Computed values

Ga$_{6}$P$_{4}$SbAs [No. 8] by GFN1-xTB (tight binding) → compression modulus 65 GPa
W2BSi [P-6m2] by DFT (PBEsol) → compression modulus 269 GPa
CsCl-type SiRu by DFT (PBE) → compression modulus 255 GPa
titanium nitride, in the unit cell of HfN by DFT (PBE) → compression modulus 114 GPa; vs experimental value: unstrained TiN (rock-salt, Fm-3m): bulk modulus = 318 GPa
zinc-blende SiGe [F-43m] by GFN1-xTB (tight binding) → compression modulus 76 GPa
ordered AlP$_{0.5}$As$_{0.5}$ [No. 8] by GFN1-xTB (tight binding) → compression modulus 69 GPa
ZrSi$_{5}$N$_{8}$ [No. 6] by GFN1-xTB (tight binding) → compression modulus 153 GPa
barium aluminum tin oxide BaAl$_{2}$SnO$_{6}$ [No. 146] by MACE-MPA-0 (machine-learned potential) → compression modulus 141 GPa
MgZnGe2O6 [R3], on the lattice of MgZnSn2O6 by DFT (PBEsol) → compression modulus 26 GPa
YPb3 [Pm-3m] by optB88-vdW → compression modulus 46 GPa
Pb$_{3}$SnS$_{2}$Se$_{2}$ [No. 47] by PET-OMAD-S (machine-learned potential) → compression modulus 52 GPa
ordered Nb$_{0.5}$Ta$_{0.5}$Al$_{5}$ [No. 148] by PET-OMAD-S (machine-learned potential) → compression modulus 103 GPa
PbSiO3 [Pm-3m], on the lattice of PbGeO3 by DFT-LDA → compression modulus 143 GPa; vs experimental value: unstrained PbSiO3 (P2/c): bulk modulus = 52 GPa (synchrotron X-ray diffraction in a diamond anvil cell with helium)
magnesium mercury zinc sulfide MgHg$_{3}$Zn$_{2}$S$_{6}$ [No. 156] by DFT (PBE) → compression modulus 56 GPa
iridium nickel silicide Ir$_{3}$NiSi$_{4}$ [No. 146] by MACE-MPA-0 (machine-learned potential) → compression modulus 250 GPa
beryllium zinc oxide Be$_{3}$ZnO$_{4}$ [No. 121] by r2SCAN+rVV10 → compression modulus 205 GPa
rubidium platinum hydride Rb$_{2}$PtH$_{4}$ [No. 139] by DFT (PBEsol) → compression modulus 16 GPa
Sr2HfPbO6 [Fm-3m] by SevenNet-0 (machine-learned potential) → compression modulus 134 GPa
Ti [Fm-3m] by DFT (PBEsol) → compression modulus 116 GPa; vs experimental value: Ti (P63/mmc): bulk modulus = 104 GPa (293 K)
cubic titanium carbide by DFT (PBEsol) → compression modulus 271 GPa; vs experimental value: bulk modulus = 242.2 GPa (rock-salt)
silicon carbide [No. 156] by SevenNet-0 (machine-learned potential) → compression modulus 206 GPa; vs experimental value: SiC (zinc blende (3C, beta), F-43m): bulk modulus = 225 GPa (quoted earlier experiment)
KScHf2O6 [C2/m] by MACE-MPA-0 (machine-learned potential) → compression modulus 93 GPa
L12 LuAl$_{3}$, in the unit cell of LuGa$_{3}$ by PET-OMAD-S (machine-learned potential) → compression modulus 75 GPa
scandium tantalum indium carbide ScTaInC [No. 186] by PET-OMAD-S (machine-learned potential) → compression modulus 122 GPa